According to r²SCAN, ZrAl2N (space group Cmmm) (remark: doubtful) has a mean Fermi velocity of 5.086 10⁵ m/s.
At the MS2 level, NiAs-type scandium monotelluride (uniaxial [11-20] strain of -2.4%, laterally clamped) (remark: doubtful) shows a mean Fermi velocity of 3.396 10⁵ m/s.
At the WC level, TiMoRu2 (space group P4/mmm) (+1.6% biaxial strain in the (100) plane) shows a mean Fermi velocity of 4.320 10⁵ m/s, an energy relative to the unstrained cell of 10.81 meV/atom and a mean in-plane stress, positive in tension of 7.248 GPa.
According to r²SCAN, MgAg2Zn (space group P4/mmm) (on the lattice of MgAg2Sn) (remark: doubtful) has a mean Fermi velocity of 12.06 10⁵ m/s.
According to HSE, ZrPo (space group P63/mmc) (+1.5% uniaxial strain along [1-100]) (remark: doubtful) has a mean Fermi velocity of 4.176 10⁵ m/s.
According to GGA-PBEsol, YGa3 (space group Pm-3m) (-3% biaxial strain in the (001) plane) (remark: doubtful) has a mean Fermi velocity of 7.130 10⁵ m/s.
According to vdW-DF-C09, BaSn (space group P63/mmc) (on the lattice of BaBi) has a mean Fermi velocity of 2.653 10⁵ m/s.
According to r²SCAN+rVV10, TaRu (space group Cmcm) (in the unit cell of TaCu) (remark: doubtful) has a mean Fermi velocity of 3.643 10⁵ m/s.
At the HSE level, HfPo (space group F-43m) (remark: doubtful) shows a mean Fermi velocity of 2.633 10⁵ m/s.
According to r²SCAN+rVV10, WCo2Ni (space group P4/mmm) (uniaxially strained by +1.2% along [001]) has a mean Fermi velocity of 2.475 10⁵ m/s.
At the MS-B86bl level, MnNi2Li (space group Fm-3m) shows a mean Fermi velocity of 4.429 10⁵ m/s, a spin polarisation near the Fermi level of -4.88 % and a largest spin moment on one atom of 3.450 μB.
Measurements on unstrained CoNi3 (alloy, Fm-3m) find an ordered moment of 1.9 μB (for Co, neutron diffuse scattering). At the DFT-LDA level, CoNi3 (space group P-6m2) (biaxial ε∥ = +0.5%, (0001) plane) shows a mean Fermi velocity of 2.471 10⁵ m/s, a spin polarisation near the Fermi level of -76.14 %, a largest spin moment on one atom of 1.639 μB, an energy relative to the unstrained cell of 0.899 meV/atom and a mean in-plane stress, positive in tension of 2.490 GPa.